{"formula": "zinc indium aluminum selenide Zn3InAlSe6", "sg": "No. 146", "case": "+3% biaxial strain in the (0001) plane", "xc": "HSE06", "volume per atom [Å3/atom]": 26.3}
{"formula": "Ag3Pd5 intermetallic", "sg": "No. 12", "case": "C2/m order with 46% unlike pairs", "xc": "MACE-MPA-0 (machine-learned potential)", "volume per atom [Å3/atom]": 16.3}
{"formula": "barium zinc gallium germanide BaZnGa2Ge", "sg": "No. 119", "xc": "r2SCAN", "volume per atom [Å3/atom]": 22.2}
{"formula": "Hg3Zn3S2Se4", "sg": "No. 8", "xc": "PBEsol", "volume per atom [Å3/atom]": 24.4}
{"formula": "C3H5AuClN", "sg": "No. 11", "case": "at 2 GPa", "xc": "HSE06+D3(BJ)", "volume per atom [Å3/atom]": 10.8}
{"formula": "tin lead selenide SnPb4Se5", "sg": "No. 166", "xc": "GFN1-xTB (tight binding)", "volume per atom [Å3/atom]": 25.2}
{"formula": "TiSiC2", "sg": "No. 115", "xc": "HISS", "volume per atom [Å3/atom]": 11.5}
{"formula": "MnFe11Ir4 intermetallic", "sg": "No. 221", "xc": "PET-OMat-S (machine-learned potential)", "volume per atom [Å3/atom]": 12.7}
{"formula": "Fe5Ga intermetallic", "sg": "No. 65", "xc": "MACE-MPA-0 (machine-learned potential)", "volume per atom [Å3/atom]": 12.2}
{"formula": "platinum tantalum oxide PtTa2O6", "sg": "No. 136", "xc": "r2SCAN", "volume per atom [Å3/atom]": 12.0}
{"formula": "matlockite-type BaFI", "sg": "No. 129", "xc": "PET-OMAD-S+D3(BJ) (machine-learned potential)", "volume per atom [Å3/atom]": 26.7, "measured": "volume = 28.74 Å³/atom (diffraction)"}
{"formula": "InGa6N3As4", "sg": "R3m", "xc": "SevenNet-l3i5 (machine-learned potential)", "volume per atom [Å3/atom]": 18.9}